Computed values

quartz-type GeO2
functional: r2SCAN+rVV10
average volume per atom: 13.2 A^3/atom
lab value: volume 13.54 Å³/atom (298 K, diffraction)

orthorhombic KTa2W4N8 (space group #25)
functional: r2SCAN meta-GGA
average volume per atom: 12.2 A^3/atom

tetragonal ZnReSiO2N2 (space group #115)
functional: r2SCAN meta-GGA
average volume per atom: 10.0 A^3/atom

Mg2FeRu(P2O7)2 (space group P-1)
functional: r2SCAN+rVV10
average volume per atom: 11.0 A^3/atom

hexagonal ordered W0.5Mo0.5C (space group #187)
functional: r2SCAN meta-GGA
average volume per atom: 10.4 A^3/atom

orthorhombic BiCu2SbSe2S2 (space group #31)
functional: r2SCAN+D4
average volume per atom: 22.6 A^3/atom

monoclinic PtAuSe4 (space group #10)
functional: r2SCAN+D4
average volume per atom: 21.7 A^3/atom

monoclinic ScTi4N4 (space group #12)
functional: r2SCAN meta-GGA
average volume per atom: 10.9 A^3/atom

cubic GeWO4 (space group #198)
functional: HSE06 hybrid DFT
average volume per atom: 19.2 A^3/atom

rhombohedral Sc11V8C19 (space group #160)
functional: r2SCAN meta-GGA
average volume per atom: 11.6 A^3/atom

Zr24RuW7N48 (space group Cm)
functional: r2SCAN meta-GGA
average volume per atom: 12.5 A^3/atom

cubic LiMgNiSb (space group #216)
functional: HSE06 hybrid DFT
average volume per atom: 15.3 A^3/atom

hexagonal WTc3C2 (space group #187)
functional: r2SCAN meta-GGA
average volume per atom: 11.6 A^3/atom

orthorhombic BeSe (space group #59)
functional: r2SCAN meta-GGA
average volume per atom: 17.6 A^3/atom

Pb4O7 (space group R-3)
functional: HSE06 hybrid DFT
average volume per atom: 17.9 A^3/atom

trigonal In2Ti4N5 (space group #164)
functional: r2SCAN meta-GGA
average volume per atom: 12.4 A^3/atom

Ac3GeS2 (space group I4/mmm)
functional: r2SCAN meta-GGA
average volume per atom: 30.8 A^3/atom

rhombohedral GeOs4Te7 (space group #146)
functional: r2SCAN meta-GGA
average volume per atom: 21.9 A^3/atom

tetragonal Mg4CrZn5Sn6As16 (space group #81)
functional: r2SCAN+rVV10
average volume per atom: 25.3 A^3/atom

monoclinic NaLiCdGeO4 (space group #7)
functional: r2SCAN meta-GGA
average volume per atom: 12.9 A^3/atom

Y3Si (space group Pnma)
functional: r2SCAN meta-GGA
average volume per atom: 28.1 A^3/atom

cubic Sc4ON3 (space group #221)
functional: r2SCAN meta-GGA
average volume per atom: 11.2 A^3/atom

hexagonal Ta2WC3 (space group #186)
functional: DFT (PBEsol)
average volume per atom: 10.7 A^3/atom

LiMg3IrPtGa2 (space group P-4m2)
functional: r2SCAN+rVV10
average volume per atom: 15.1 A^3/atom